Within DFT-PBEsol, In2ScB3N6 (P31m, no. 157) is found to have a density of 5.399 g cm⁻³, a nearest-neighbor distance averaged over all atoms of 1.699 Å, an a-axis lattice constant of 5.145 Å, a lattice parameter c of 5.247 Å and a mean distance d_avg of the 4 nearest atoms from the B site of 1.713 Å.
Within DFT-r2SCAN, As3N5 (Imm2) (+2.4% biaxial strain in the (100) plane, other dimensions held) is found to have a nearest-neighbor distance averaged over all atoms of 1.818 Å, a minimum distance from As to its nearest neighbors of 1.745 Å and a first-shell As bond distance (max.) of 1.889 Å.
GeSiO4 (C222_1, no. 20) (ε_[001] = +2%, uniaxial) was studied in DFT-PBEsol, where its strain energy Es equals 0.705 meV per atom and its applied uniaxial stress (σ > 0 for tension) equals 0.842 GPa.
gallium indium oxide (Ga3InO6) (Cm, no. 8) was studied in DFT-PBEsol, where its calculated min. direct gap equals 1.605 eV. Experiment gives In0.5Ga1.5O3 (alloy, monoclinic beta-Ga2O3 type (dominant), C2/m) a band gap of 4.55 eV (film).
Pb2SbVO6 (Amm2, no. 38) (ε = +2% along [010], all other strain components zero) was studied in LAK (remark: doubtful: the cells may be in different spin or electronic states, so their differences needn't come from the stated change), where its net magnetization equals 0.2 μB per atom.
Within GW (G0W0 from PBE), lead titanium oxide (PbTiO3) (R3m, no. 160) is found to have a calculated min. direct gap of 4.060 eV.
Within DFT-PBE, ScInO3 (R3c) is found to have a formation energy from the elements of -2.5 eV/atom.
indium gallium zinc oxide (InGaZnO4) (R3m, no. 160) ([0001]–[1-100] shear strain: +3.38%) was studied in DFT-PBEsol, where its nearest-neighbor distance averaged over all atoms equals 1.984 Å, its minimum distance from Ga to its nearest neighbors equals 1.915 Å and its first-shell Ga bond distance (max.) equals 1.974 Å.
TiSO5 (Pnma) (+2% uniaxial strain along [010]) was studied in rSCAN, where its calculated band gap equals 2.6 eV.
Within DFT-r2SCAN, Na2InCrO4 (C2/m) is found to have a largest local magnetic moment (spin contribution) of 2.917 Bohr magnetons.
Within DFT-PBEsol, titanium silicide (TiSi) (Cmmm, no. 65) ((010) plane strained biaxially by +1.5%) is found to have a first-shell Ti bond distance (max.) of 2.782 Å and a relative change in the (010) interplanar spacing of -2.185 %.
intermetallic LaRu3Pb2 (P6/mmm, no. 191) was studied in vdW-DF2, where its density of states N(E) averaged over approximately EF ± 0.2 eV equals 1.122 states/eV per atom, its spin polarisation of the electronic states near the Fermi level equals -8.38 % and its largest local magnetic moment (spin contribution) equals 0.115 Bohr magnetons.
4H-SnS2 ((0001) plane strained biaxially by +0.8%) was studied in DFT-HSE06, where its calculated band gap equals 1.9 eV. In the lab, unstrained SnS2 (4-layer polytype, P63mc) shows a band gap of 2.22 eV (optical absorption).
Within DFT (LDA), Zn3LuPAs2 (P-6m2, no. 187) (ε_[0001] = -1%, uniaxial) is found to have an average lateral strain of 0.105 %.
silver lanthanum tantalum oxide (AgLaTa2O7) (P4/mmm, no. 123) was studied in DFT-PBEsol, where its me* equals 0.59 m0.
copper aluminum oxide (CuAlO2) (I-42d, no. 122) was studied in SevenNet-0 (machine-learned potential), where its formation energy from the elements equals -1.9 eV/atom.
cadmium mercury zinc sulfide (CdHgZn2S4) (Cm, no. 8) ((010) plane strained biaxially by -1.2%) was studied in PBE0@PBE, where its calculated band gap equals 2.6 eV.
sodium lithium bismuth oxide (NaLiBi2O6) (R32, no. 155) was studied in DFT-PBE, where its me* equals 0.50 m0.
An isolated sheet of BAs was studied in r2SCAN+D3(BJ), where its ionization potential (IP) equals 5.1 eV.
HfSiN2 (P4/mmm, no. 123) was studied in r2SCAN+rVV10, where its formation energy from the elements equals -0.7 eV/atom.
lead tin telluride (PbSn4Te5) (I4/mmm, no. 139) was studied in rSCAN, where its volume per atom equals 33 Å^3/atom.
intermetallic FeIr3 (Pm-3m, no. 221) was studied in DFT-PBE (remark: not the ground state), where its density equals 18.74 g cm⁻³, its nearest-neighbor distance averaged over all atoms equals 2.706 Å, its a-axis lattice constant equals 3.827 Å and its mean distance d_avg of the 12 nearest atoms from the Ir site equals 2.706 Å. Experimentally, it has a density of 19.3 g/cm³ (chengdeite, X-ray density) and a = 3.792 Å (chengdeite).
indium gallium nitride (InGaN2) (R-3m, no. 166) (at 8 GPa) was studied in optB88-vdW, where its softest optical mode frequency at q = 0 (negative if unstable) equals 135.1 cm^-1.
Within GFN1-xTB (tight binding), titanium carbide (TiC) (P3m1, no. 156) (remark: doubtful: it relaxed to a cell whose proportions differ from the given one's by over 8%) is found to have a softest optical mode frequency at q = 0 (negative if unstable) of -100.2 cm^-1.
Within MACE-MPA-0+D3(BJ) (machine-learned potential), indium gallium sulfide (InGaS2) (P-6m2, no. 187) is found to have a formation energy from the elements of -0.7 eV/atom.
Within HSE06@PBE, W2MoO9 (Cmmm) (-4.5% biaxial strain in the (010) plane) is found to have a calculated min. direct gap of 2.531 eV.
Within PBE0, wurtzite MgTe (P63mc) is found to have a calculated band gap of 3.8 eV. When MgTe (P63mc) is measured, the band gap is 3.49 eV (β, wurtzite, direct).
Pt3Cu (P-6m2) was studied in DFT-PBEsol, where its density of states N(E) averaged over approximately EF ± 0.2 eV equals 1.109 states/eV per atom, its avg. Fermi velocity vF equals 4.318 10⁵ m/s, its intraband plasma frequency ωp (isotropic average) equals 7.338 eV, its ωp (basal plane) equals 8.103 eV, its Drude ħω_p (c-axis component) equals 5.500 eV and its mean ρ0 × λ over crystal directions equals 5.592 10⁻¹⁶ Ω m².
GeSi3O8 (P3m1, no. 156) was studied in DFT (LDA), where its a-axis lattice constant equals 5.314 Å, its lattice parameter c equals 8.698 Å, its density equals 2.224 g cm⁻³ and its nearest-neighbor distance averaged over all atoms equals 1.610 Å.
Zn3S2Se (P3m1) (+2.4% biaxial strain in the (11-20) plane, other dimensions held) was studied in PET-MAD-S 1.6 (machine-learned potential), where its strain energy Es equals 11.80 meV per atom and its ⟨σ∥⟩ (tension positive) equals 3.622 GPa.
Within DFT-PBE, Tl6Sb5Bi (P-4m2, no. 115) is found to have a softest optical mode frequency at q = 0 (negative if unstable) of 12.78 cm^-1.
perovskite SnBaO3 ((111) plane strained biaxially by -2%) was studied in rigid-ion Morse (force field), where its volume per atom equals 14 Å^3/atom. In experiments on unstrained SnBaO3 (Pm-3m), the volume is 13.87 Å³/atom (diffraction).